Formula; Space group; Case; Theory; Remark; Result; experiment
MoSi3C4; P3m1; -; r2SCAN; -; "crystal density 4.331 g/cc; average nearest-neighbour interatomic distance 1.910 angstrom; lattice constant a 3.095 angstrom; cell parameter along the c axis 21.10 angstrom; mean distance d_avg of the 4 nearest atoms from the Mo site 2.033 angstrom"; -
alpha-B; -; [1-100] axis strained by +3%, remaining dimensions unchanged; PBEsol; without LO-TO splitting; highest phonon wavenumber at q = 0 (without LO–TO splitting) 1160 cm-1; -
SnPtS3Se; -; sheet; PBE; -; "lattice constant a 3.683 angstrom; b lattice parameter 6.360 angstrom; average nearest-neighbour interatomic distance 2.457 angstrom; thickness t measured between outermost atomic centres 2.818 angstrom"; -
Hf4MoN5; R-3m; -; PBEsol; -; atomic volume 11.0 Å3/atom; -
GaAlNP; P3m1; (0001) in-plane biaxial strain of -1%; LDA; -; lowest Γ-point phonon frequency excluding acoustic modes (imaginary reported as negative) 119.1 cm-1; -
graphite (C); P63/mmc; +1% biaxial strain in the (0001) plane; rVV10; doubtful; lowest Γ-point phonon frequency excluding acoustic modes (imaginary reported as negative) 34.77 cm-1; -
MgZn4O5; R3m; -; MACE-MPA-0+D3(BJ) (machine-learned potential); -; bulk modulus 136 GPa; -
LaAlO3; Imma; -; r2SCAN; doubtful: it includes the strain energy of another functional's geometry; formation energy from the elements -3.68 eV atom⁻¹; LaAlO3 (perovskite, R-3c): formation enthalpy -1801.6 kJ/mol (298 K)
MgSnO2; Amm2; -; MACE-MPA-0+D3(BJ) (machine-learned potential); -; atomic volume 13.5 Å3/atom; -
NiAs-type SnCu; P6_3/mmc; +1% [0001] uniaxial strain; PET-MAD-S 1.6 (machine-learned potential); -; atomic volume 18.8 Å3/atom; unstrained SnCu (P63/mmc): volume 19.33 Å³/atom (diffraction)
InGaSe2; R3m; -; PET-MAD-S 1.6+D3(BJ) (machine-learned potential); -; atomic volume 26.7 Å3/atom; -
Ti4V3N7; C2/m; -; r2SCAN; -; "lattice constant a 9.753 angstrom; b lattice parameter 2.950 angstrom; cell parameter along the c axis 8.969 angstrom; crystal density 5.717 g/cc; average nearest-neighbour interatomic distance 2.056 angstrom; angle β between the conventional lattice vectors a and c 95.27 degrees"; -
cubic PbHfO3; Pm-3m; started as Pmmm; LDA; -; computed VBM–CBM gap 2.38 eV; PbHfO3 (perovskite, Pbam): band gap 3.4 eV (optical measurement)
low-temperature Li3AsO4; -; -; PBEsol; -; atomic volume 10.5 Å3/atom; -
ZrTiO4; Pmn2_1; (001) in-plane biaxial strain of -1.5%; PET-OMat-S (machine-learned potential); -; atomic volume 11.7 Å3/atom; -
theta-Al2O3; -; +1% [010] uniaxial strain; r2SCAN; -; "strain energy per atom 1.025 meV per atom; uniaxial stress (tension positive) 3.536 GPa"; -
PbSi7; Pm; -; PBE; -; "crystal density 3.729 g/cc; average nearest-neighbour interatomic distance 2.401 angstrom; lattice constant a 7.991 angstrom; b lattice parameter 3.976 angstrom; cell parameter along the c axis 11.99 angstrom; angle β between the conventional lattice vectors a and c 109.3 degrees"; -
SnSSe; -; two-dimensional crystal, in-plane εxx = εyy = +1.2%; PBEsol; -; "average nearest-neighbour interatomic distance 2.638 angstrom; thickness t measured between outermost atomic centres 3.031 angstrom; minimum first-shell coordination distance d_min of S 2.609 angstrom; distance from sulfur to the furthest atom in its first coordination sphere 2.609 angstrom"; -
Ru2Co5Ge2Si2; P3m1; -; PBEsol; -; formation energy from the elements -0.23 eV atom⁻¹; -
Li4Cd2SnGeS8; Pm; P = 0.5 GPa; PET-MAD-S 1.6 (machine-learned potential); -; atomic volume 21.8 Å3/atom; -
Li2HOCl; Pnma; ε_biax = +2.4% in the (001) plane, all other strains zero; HSE06@PBE; -; computed direct band gap 6.841 eV; -
Sc2ZnO4; R3m; -; PBEsol; -; "lattice constant a 3.366 angstrom; cell parameter along the c axis 26.02 angstrom; crystal density 4.277 g/cc; average nearest-neighbour interatomic distance 2.011 angstrom"; -
B2NP; R3m; -; PBEsol; -; second-order elastic constant C44 178.0 GPa; -
ZrTiN2; Pmmn; -; PET-OMat-S (machine-learned potential); -; formation energy from the elements -1.67 eV atom⁻¹; -
MoFeIn; I4mm; fixed MoFeAl cell; PBE; -; "near-Fermi-level density of states (DOS, window half-width ≈ 0.2 eV) 0.788 states/eV per atom; Fermi velocity averaged over the Fermi surface 3.116 10⁵ m/s; spin polarization near EF 19.54 %; largest local magnetic moment (spin contribution) 1.133 μB"; -
Zn2SSe; R-3m; -; SevenNet-0 (machine-learned potential); -; atomic volume 18.0 Å3/atom; -
HgAsNI2; Amm2; -; rev-vdW-DF2; doubtful; b lattice parameter 11.08 angstrom; -
InAlNSb; Pm; (001) in-plane biaxial strain of +1.6%; optB88-vdW; -; computed VBM–CBM gap 0.00 eV; -
Na3B2V3O12; P31m; -; PBE+U; -; atomic volume 14.4 Å3/atom; -
CaZn2Si2; P4/nmm; -; PBEsol; -; near-Fermi-level density of states (DOS, window half-width ≈ 0.2 eV) 0.209 states/eV per atom; -
AuBr; P4_2/ncm; -; PBE+D3(BJ); -; atomic volume 27.2 Å3/atom; volume 28.02 Å³/atom (diffraction)
NaLiNb2O6; R3; -; PBE; -; atomic volume 11.8 Å3/atom; -